With LDA, we obtain for orthorhombic PtNiCu$_{2}$Al$_{4}$ (space group Pmmm) (-3% equibiaxial strain in (001), other strain components zero) a computed band-gap energy of 0.0 eV. With HSE06@PBE, we obtain for K2AgSbBr6 (space group Fm-3m) (on the lattice of K2AgSbCl6) a computed band-gap energy of 1.1 eV. With HSE06, we obtain for shandite Co$_{3}$InSnS$_{2}$ a computed band-gap energy of 0.9 eV. With HSE06, we obtain for trigonal Mo$_{2}$Se$_{3}$Te (space group P3m1) (under uniaxial strain of +1.2% in the [11$\bar{2}$0] direction) a computed band-gap energy of 1.0 eV. Measurements on Mo2Se3Te (alloy, P63/mmc) find an optical gap of 1.42 eV (1 layer, photoluminescence peak). Calculations on monoclinic Nb$_{4}$TaN$_{5}$ (space group C2/m) with r²SCAN yield a computed band-gap energy of 0.0 eV. Calculations on Al2O3 (space group R3m) (+2.4% uniaxial strain along [0001]) with HSE06@PBE yield a computed band-gap energy of 5.9 eV. In the lab, unstrained Al2O3 (phase not stated) shows a band gap of 8.8 eV. With PBEsol, we obtain for β-Ca$_{3}$Al$_{2}$N$_{4}$ (+2% strain along the [001] axis, no transverse cell relaxation) a computed band-gap energy of 2.5 eV. With PBE, we obtain for tetragonal Pb$_{2}$NCl (space group P$\bar{4}$m2) a computed band-gap energy of 0.0 eV. With GW (G0W0@PBE), we obtain for CsSnClI2 (space group P4/mmm) (at 1 GPa) a computed band-gap energy of 0.8 eV. Calculations on 2H-SiC (space group P63mc) with PBE0@PBE yield a computed band-gap energy of 3.8 eV. Experiment gives it a band gap of 3.2 eV (2H). With GW (G0W0@PBE), we obtain for tetragonal PbTiO3 (space group P4mm) (at 4 GPa) a computed band-gap energy of 3.3 eV. With PBE, we obtain for cubic LiAlH$_{4}$ (lithium aluminum hydride) (space group P$\bar{4}$3m) (+0.75% (110) biaxial strain) a computed band-gap energy of 4.0 eV. Calculations on orthorhombic TaNbO$_{5}$ (space group Pmn2$_{1}$) (-0.75% (010) biaxial strain) with PBEsol yield a computed band-gap energy of 2.2 eV. Calculations on tetragonal Sr$_{2}$HfSnO$_{6}$ (space group P4/mmm) with TASK yield a computed band-gap energy of 5.8 eV. With B3LYP, we obtain for monoclinic SbBN$_{2}$ (space group C2/m) a computed band-gap energy of 1.1 eV. Calculations on Sr2ZrTiO6 (space group Pmm2) (on the lattice of Ba2ZrTiO6) with HSE06 yield a computed band-gap energy of 4.0 eV. With HSE06, we obtain for 3C-germanium carbide a computed band-gap energy of 2.4 eV. With GW (G0W0@PBE), we obtain for rock salt potassium bromide (space group Fm$\bar{3}$m) (at p = 3 GPa) a computed band-gap energy of 7.3 eV. In experiments on KBr (Fm-3m) at ambient pressure, the band gap is 7.6 eV. With LDA, we obtain for RhBi (space group P63/mmc) (on the lattice of PtBi) a computed band-gap energy of 0.0 eV. Experimentally, unstrained RhBi (B8_1, P63/mmc) has a band gap of 0 eV (a metal, no gap). Calculations on trigonal In$_{2}$GaP$_{3}$ (space group P3m1) with r²SCAN yield a computed band-gap energy of 0.9 eV. With PBE, we obtain for orthorhombic Ba$_{2}$BiNbO$_{6}$ (space group Amm2) (at p = 7.5 GPa) a computed band-gap energy of 0.0 eV. As measured, Ba2BiNbO6 (double perovskite, R-3) has a band gap of 2.8 eV (film, 300 K, UV-vis-NIR absorption). With HSE06@PBE, we obtain for monoclinic SnSi$_{11}$ (space group Cm) a computed band-gap energy of 0.7 eV. With PBE, we obtain for hexagonal sodium antimonide a computed band-gap energy of 0.5 eV. Experiment gives it a band gap of 1.1 eV (hexagonal, n-type photocathode). With PBEsol, we obtain for rhombohedral RbLiNb$_{2}$O$_{6}$ (space group R32) (lattice fixed to that of KLiNb$_{2}$O$_{6}$) a computed band-gap energy of 1.8 eV. With PBEsol, we obtain for trigonal GaAlCO (space group P3m1) (at p = 10 GPa) a computed band-gap energy of 0.0 eV. With AM05, we obtain for tetragonal Sr$_{2}$NbTiO$_{6}$ (space group P4/mmm) (+1.6% strain along the [001] axis, no transverse cell relaxation) a computed band-gap energy of 0.0 eV. With PBEsol, we obtain for cubic SnSiO$_{4}$ (space group F$\bar{4}$3m) a computed band-gap energy of 3.0 eV. With WC, we obtain for tetragonal lithium indium oxide (+3.6% (001) biaxial strain) a computed band-gap energy of 1.9 eV. Measurements on LiInO2 (I41/amd) find an optical gap of 4.0 eV (from a Tauc plot, at an unstated temperature, by diffuse reflectance, on a powder). Calculations on tetragonal TiZrC$_{2}$ (space group P4/nmm) (lattice fixed to that of HfZrC$_{2}$) with r²SCAN yield a computed band-gap energy of 0.0 eV. Calculations on trigonal In$_{2}$SeS (space group P3m1) (at p = 3 GPa) with RPBE+D3 yield a computed band-gap energy of 0.7 eV. Calculations on orthorhombic In$_{3}$AlP$_{4}$ (space group Amm2) (under uniaxial strain of -2% in the [010] direction) with PBE yield a computed band-gap energy of 1.0 eV. Experiment gives In3AlP4 (alloy, P63mc) a band gap of 2.05 eV (nanostructure, 300 K, cathodoluminescence). With rSCAN, we obtain for Ruddlesden–Popper Sr$_{3}$V$_{2}$O$_{7}$ a computed band-gap energy of 0.0 eV.